Computed values

When lutetium orthotantalate [No. 115] is calculated with DFT-PBE, the mean atomic volume is 11.4 Å³/atom. Experiment gives LuTaO4 (P2/c) a volume of 11.92 Å³/atom (diffraction).
When rock salt rubidium bromide is calculated with revPBE (remark: without LO-TO splitting), the highest phonon wavenumber at q = 0 (without LO–TO splitting) is 63 cm-1. When RbBr (Fm-3m) is measured, the highest zone-centre phonon is 88 cm⁻¹ (film, far-infrared transmission).
We ran DFT-PBEsol on ordered Ga0.2Sc0.6Al0.2N [No. 8] and found that its mean atomic volume is 10.3 Å³/atom.
We ran r2SCAN+rVV10 on Rh [Fm-3m] and found that its DOS within ~0.2 eV of EF is 1.270 states/eV per atom, its average Fermi velocity is 6.286 10⁵ m/s, its isotropically averaged Drude plasma energy is 10.33 eV and its product of resistivity and electron mean free path, averaged over directions is 3.241 10⁻¹⁶ Ω m². Measurements on it find a plasma energy of 4.16 eV (from infrared Drude fit, optical). Measurements on Rh (Fm-3m) find a product of resistivity and mean free path of 4.5 10⁻¹⁶ Ω m² (film, by Fuchs' model, Fuchs-Sondheimer fit of resistivity against thickness).
When ordered Al0.75In0.25P [No. 215] (+0.5% biaxial strain in the (001) plane) is calculated with DFT-PBEsol, the wavenumber of the lowest-lying optical phonon at the Brillouin zone centre (negative if imaginary) is 91.52 cm-1.
When RuTiO4 [No. 14] (at 2.5 GPa) is calculated with rSCAN, the calculated E_gap is 0.00 eV.
We ran DFT (LDA) on calcium iridate [No. 140] and found that its mean atomic volume is 11.2 Å³/atom. In the lab, CaIrO3 (Cmcm) shows a volume of 11.29 Å³/atom (2 K, diffraction).
When InAu4Sb [No. 216] is calculated with DFT-PBEsol, the formation energy per atom is 0.00 eV atom⁻¹.
When RhPtCu6 [P-6m2] is calculated with r2SCAN+rVV10, the DOS within ~0.2 eV of EF is 0.506 states/eV per atom.
We ran DFT-r2SCAN on niobium monohydride [No. 139] (+1.5% biaxial strain in the (001) plane) (remark: without LO-TO splitting) and found that its highest phonon wavenumber at q = 0 (without LO–TO splitting) is 1794 cm-1.
When MgInAlO4 [R3m] (+2% uniaxial strain along [1-100]) is calculated with DFT-PBE, the effective mass of electrons is 0.30 mₑ.
When cubic perovskite KMgF3 [Pm-3m] (-1% biaxial strain in the (110) plane) is calculated with DFT-PBE, the strain energy is 1.556 meV/atom and the average in-plane normal stress (+ tensile, − compressive) is -1.480 GPa.
We ran DFT-HSE06 on Al2ScInO6 [No. 14] (+0.5% biaxial strain in the (001) plane) and found that its calculated minimum direct band gap is 3.401 eV.
We ran BLYP+D3 on Zn5C2Te [No. 189] (remark: without LO-TO splitting) and found that its highest phonon wavenumber at q = 0 (without LO–TO splitting) is 783 cm-1.
When ordered W0.5Mo0.5S3 [No. 123] is calculated with optB88-vdW, the mean atomic volume is 25.7 Å³/atom.
When FeMgBaH6 [No. 216] is calculated with DFT-PBE, the effective mass of electrons is 1.04 mₑ.
We ran DFT (LDA) on NbNiCo2 [P4/mmm] and found that its DOS within ~0.2 eV of EF is 0.966 states/eV per atom, its average Fermi velocity is 2.054 10⁵ m/s, its spin polarisation in the vicinity of the Fermi level is -13.10 % and its largest local magnetic moment (spin contribution) is 0.147 μB.
We ran DFT (LDA) on Si6C5Ge [No. 157] and found that its mean atomic volume is 11.6 Å³/atom.
We ran DFT-PBE on Ni6FeMn [No. 123] and found that its a is 5.027 Å, its length of lattice vector c is 3.561 Å, its density is 8.542 g/cm3, its mean nearest-neighbour distance is 2.499 Å, its minimum first-shell distance around Fe is 2.503 Å and its distance from Fe to its farthest first-shell neighbor is 2.513 Å.
When RuCoSi4 [R-3m] is calculated with DFT-PBEsol, the a is 3.741 Å, the length of lattice vector c is 20.21 Å, the density is 5.537 g/cm3, the mean nearest-neighbour distance is 2.302 Å, the minimum first-shell distance around Si is 2.250 Å and the distance from Si to its farthest first-shell neighbor is 2.729 Å.
We ran DFT-PBEsol on an isolated sheet of PtNbS4 (+4.8% biaxial strain in its plane) and found that its calculated E_gap is 0.00 eV.
When scheelite-type NaO4I (+1.5% biaxial strain in the (001) plane) is calculated with optB88-vdW, the effective mass of electrons is 0.52 mₑ.
When an isolated sheet of MoW2S6 (+4.8% uniaxial strain along a shortest lattice vector) is calculated with DFT-PBE, the orientationally averaged effective hole mass (harmonic average) is 2.034 mₑ.
We ran r2SCAN+rVV10 on Ge2InSbTe5 [No. 156] (-0.8% uniaxial strain along [1-100]) and found that its DOS within ~0.2 eV of EF is 0.277 states/eV per atom, its strain energy is 0.337 meV/atom and its uniaxial normal stress (compression negative) is -0.405 GPa.
When an isolated sheet of ordered W0.5Mo0.5Se2 (-0.5% biaxial strain in its plane) is calculated with DFT-HSE06, the conduction band minimum below the vacuum level is 3.48 eV.
We ran DFT-PBEsol on MnCoFe2 [No. 123] and found that its net spin moment is 1.85 Bohr magnetons per atom.
When CrNbS4 [P-6m2] (+2.4% biaxial strain in the (0001) plane, other dimensions held) is calculated with r2SCAN+rVV10 (remark: doubtful), the DOS within ~0.2 eV of EF is 0.553 states/eV per atom, the strain energy is 15.92 meV/atom and the average in-plane normal stress (+ tensile, − compressive) is 5.556 GPa.
We ran DFT (LDA) on B20 iron monosilicide (+2% biaxial strain in the (111) plane, other dimensions held) and found that its strain energy is 15.07 meV/atom and its average in-plane normal stress (+ tensile, − compressive) is 10.95 GPa.
When lanthanum hexaboride [No. 221] (at 10 GPa) is calculated with PET-MAD-S 1.6 (machine-learned potential), the wavenumber of the lowest-lying optical phonon at the Brillouin zone centre (negative if imaginary) is 163.3 cm-1.
When tetragonal barium metatitanate (-1.2% uniaxial strain along [001]) is calculated with DFT-PBE, the mean atomic volume is 13.4 Å³/atom. Experimentally, unstrained BaTiO3 (P4mm) has a volume of 12.86 Å³/atom (diffraction).
We ran DFT-PBEsol on Zn2HgS2Te [P3m1] and found that its mean atomic volume is 23.8 Å³/atom.
When ordered Sn0.5Si0.5SF [No. 31] is calculated with rev-vdW-DF2, the a is 4.640 Å, the lattice parameter b is 9.600 Å, the length of lattice vector c is 5.517 Å, the density is 3.364 g/cm3 and the mean nearest-neighbour distance is 2.007 Å.